{"compound": "B2 ScRu", "space_group": "Pm-3m", "method": "PET-OMAD-S (machine-learned potential)", "cell volume per atom [Å³/atom]": 15.8, "experiment": "volume 16.43 Å³/atom (diffraction)"}
{"compound": "cubic cadmium(II) selenide", "space_group": "Fm-3m", "method": "DFT (PBE)", "cell volume per atom [Å³/atom]": 23.5, "experiment": "CdSe (P63mc): volume 28.05 Å³/atom (diffraction)"}
{"compound": "zinc-blende cadmium(II) telluride", "space_group": "F-43m", "method": "DFT (PBE)", "cell volume per atom [Å³/atom]": 36.5, "experiment": "volume 34.01 Å³/atom (diffraction)"}
{"compound": "zinc-blende GaP", "space_group": "F-43m", "system": "+0.8% biaxial strain in the (001) plane", "method": "AM05", "cell volume per atom [Å³/atom]": 20.3, "experiment": "unstrained GaP (F-43m): volume 20.24 Å³/atom (diffraction)"}
{"compound": "NbTiCN", "space_group": "P3m1", "method": "SevenNet-0 (machine-learned potential)", "cell volume per atom [Å³/atom]": 10.8}
{"compound": "tetragonal In2BP3", "space_group": "I-4m2", "method": "PET-OMAD-S (machine-learned potential)", "cell volume per atom [Å³/atom]": 20.0}
{"compound": "tetragonal AgAl4", "space_group": "I4/mmm", "method": "EAM (force field)", "cell volume per atom [Å³/atom]": 16.6}
{"compound": "cubic zinc telluride", "space_group": "F-43m", "method": "PET-MAD-S 1.6 (machine-learned potential)", "cell volume per atom [Å³/atom]": 28.5, "experiment": "volume 28.22 Å³/atom (diffraction)"}
{"compound": "trigonal CuTiS2", "space_group": "P-3m1", "method": "DFT (PBEsol)", "cell volume per atom [Å³/atom]": 14.6}
{"compound": "CsCl-type AlRu", "method": "SevenNet-0 (machine-learned potential)", "cell volume per atom [Å³/atom]": 13.6, "experiment": "volume 13.39 Å³/atom (diffraction)"}
{"compound": "cubic Hf3Ti", "space_group": "Pm-3m", "method": "RPBE", "cell volume per atom [Å³/atom]": 21.9}
{"compound": "orthorhombic iron diarsenide", "space_group": "Pnnm", "method": "DFT (PBEsol)", "cell volume per atom [Å³/atom]": 14.8, "experiment": "volume 15.19 Å³/atom (diffraction)"}
{"compound": "rock-salt ScN", "space_group": "Fm-3m", "system": "at 6 GPa", "method": "DFT-LDA", "cell volume per atom [Å³/atom]": 10.6, "experiment": "ScN (Fm-3m) at ambient pressure: volume 10.94 Å³/atom (diffraction)"}
{"compound": "rhombohedral NaNCO", "space_group": "R3m", "system": "at 8 GPa", "method": "WC", "cell volume per atom [Å³/atom]": 11.7, "experiment": "NaNCO (R3m) at ambient pressure: volume 13.93 Å³/atom (diffraction)"}
{"compound": "rock-salt CaS", "space_group": "Fm-3m", "method": "SCAN", "cell volume per atom [Å³/atom]": 23.1, "experiment": "volume 23.03 Å³/atom (diffraction)"}
{"compound": "BaZn", "space_group": "Pm-3m", "method": "r2SCAN+SOC", "cell volume per atom [Å³/atom]": 33.9}
{"compound": "cubic MgCNi3", "space_group": "Pm-3m", "method": "PET-OMAD-S (machine-learned potential)", "cell volume per atom [Å³/atom]": 10.7}
{"compound": "rock-salt barium monosulfide", "space_group": "Fm-3m", "system": "-0.5% biaxial strain in the (001) plane", "method": "PET-OMAD-S (machine-learned potential)", "cell volume per atom [Å³/atom]": 31.7, "experiment": "unstrained BaS (Fm-3m): volume 32.58 Å³/atom (diffraction)"}
{"compound": "Ru3Ag", "space_group": "P4/mmm", "method": "r2SCAN meta-GGA", "cell volume per atom [Å³/atom]": 14.5}
{"compound": "tetragonal CuWAl6", "space_group": "P4/mmm", "method": "r2SCAN meta-GGA", "cell volume per atom [Å³/atom]": 14.8}
{"compound": "tetragonal InGaTe2", "space_group": "P4/mmm", "method": "MACE-MPA-0 (machine-learned potential)", "cell volume per atom [Å³/atom]": 28.5}
{"compound": "zinc-blende ZnSe", "space_group": "F-43m", "system": "+2% biaxial strain in the (111) plane", "method": "LAK", "cell volume per atom [Å³/atom]": 24.5, "experiment": "unstrained ZnSe (F-43m): volume 22.76 Å³/atom (diffraction)"}
{"compound": "hexagonal Mg3In", "space_group": "P6_3/mmc", "method": "PET-OMat-S (machine-learned potential)", "cell volume per atom [Å³/atom]": 22.6}
{"compound": "BeHgZnTe3", "space_group": "P3m1", "method": "PET-OMAD-S (machine-learned potential)", "cell volume per atom [Å³/atom]": 28.0}